Calculations on cubic KMnF3 with r2SCAN0 yield a mean atomic volume of 14.4 Å^3/atom. In experiments on it, the volume is 14.66 Å³/atom (190 K, diffraction).
Calculations on chalcopyrite CdSnAs2 (I-42d) with r2SCANh yield an isotropic modulus of rigidity of 27.0 GPa, a polycrystalline elastic modulus E of 70.1 GPa, an effective isotropic Poisson ratio of 0.296, a C11 of 81.2 GPa, a C12 of 44.9 GPa and a C13 of 46.0 GPa. Experimentally, it has a Young's modulus of 75.3 GPa.
With DFT (PBE), we obtain for Ba3Sr2Ti5O15 (C2/m) a mean atomic volume of 12.7 Å^3/atom.
With PBE0, we obtain for CaMn2O4 marokite a calculated energy gap of 4.67 eV.
With r2SCAN meta-GGA, we obtain for monoclinic CuF2 (P21/c) a crystal cohesive energy of 3.69 eV atom⁻¹. When CuF2 (P21/c) is measured, the cohesive energy is 3.55 eV per atom (heats of formation).
With DFT (PBE), we obtain for Ti3O5(OH)2 (C2/m) a mean atomic volume of 12.1 Å^3/atom. In experiments on it, the volume is 11.31 Å³/atom (300 K, diffraction).
Calculations on rocksalt BaSe (Fm-3m) with r2SCAN+D4 yield a static relative permittivity of 12.1. Measurements on it find a static permittivity of 10.7.
With r2SCAN meta-GGA, we obtain for rhombohedral Bi2Te3 (R-3m) a formation energy per atom of -0.27 eV atom⁻¹. In the lab, it shows a formation enthalpy of -78.7 kJ/mol, or -0.163 eV/atom (hexagonal, 298 K).
Calculations on cubic BN (F-43m) (on the r2SCAN structure) with HSE06 hybrid DFT (remark: on the structure from r²SCAN) yield an ion-clamped dielectric constant of 4.41. In the lab, BN (F-43m) shows an electronic permittivity of 4.5 (zincblende).
Calculations on geversite (PtSb2) with MS2 yield a C33 of 245 GPa, a C44 of 54.1 GPa and a C66 of 54.1 GPa. As measured, it has a C44 of 59 GPa (pyrite, single crystal, 298 K, ultrasonic pulse-echo).
Calculations on trippkeite CuAs2O4 with optB86b-vdW yield an isotropic modulus of rigidity of 12.1 GPa, a polycrystalline elastic modulus E of 32.5 GPa, an effective isotropic Poisson ratio of 0.344, a C11 of 34.9 GPa, a C12 of 30.0 GPa and a C13 of 18.7 GPa.
With HSEsol, we obtain for tetragonal USi2 (I41/amd) a formation energy per atom of -0.53 eV atom⁻¹. As measured, USi2 (I41/amd) has a formation enthalpy of -0.451 eV/atom (direct-reaction calorimetry).
Calculations on Na2ZnGe2S6 (Cc) with DFT (PBE) (remark: it relaxed far from the starting structure) yield a mean atomic volume of 24.6 Å^3/atom. Experimentally, Na2ZnGe2S6 (Cc) has a volume of 22.68 Å³/atom (293 K, diffraction).
Calculations on orthorhombic CsB3O5 (P212121) with rVV10 yield a formation energy per atom of -2.53 eV atom⁻¹.
With DFT (PBEsol), we obtain for tetragonal Rh2TiSn (I4/mmm) a mean atomic volume of 15.3 Å^3/atom.
Calculations on cotunnite-type BaI2 with revPBE yield a mean atomic volume of 47.9 Å^3/atom. In experiments on it, the volume is 42.18 Å³/atom (diffraction).
With revPBE, we obtain for rhombohedral SbI3 (R-3) (remark: it relaxed far from the starting structure) a calculated energy gap of 2.34 eV. Experiment gives it a band gap of 2.1 eV (single crystal, 295 K, optical absorption).
With rVV10, we obtain for monoclinic CsBa2SnS4Cl (P21/c) a formation energy per atom of -1.69 eV atom⁻¹.
With optB86b-vdW, we obtain for cubic HoPt3 (Pm-3m) a lattice constant a of 4.078 Å. Experiment gives it a = 4.064 Å (diffraction).
With optB86b-vdW, Reuss's bound, as under hydrostatic pressure, we obtain for hcp Zn a compression modulus of 59 GPa. As measured, it has a bulk modulus of 69.6 GPa (polycrystal, 293 K).
Calculations on Na6Si3OS8 (P21/c) with vdW-DF-cx yield a mean atomic volume of 21.9 Å^3/atom.
Calculations on rocksalt LiF with optB88-vdW yield a TO(Γ) frequency of 302 cm⁻¹. Measurements on LiF (Fm-3m) find a zone-centre TO phonon of 307 cm⁻¹ (cubic).
Calculations on SrFe12O19 (P63/mmc) with DFT (PBE) (remark: in its own antiferromagnetic order) yield a total magnetic moment per atom of 0.00 μB per atom. Experimentally, it has a saturation moment per atom of 0.644 μB (M-type hexagonal ferrite (magnetoplumbite), 0 K).
With G0W0@HSE06, we obtain for P-phase NaNbO3 (on the r2SCAN structure) a calculated energy gap of 4.56 eV. When it is measured, the band gap is 3.48 eV.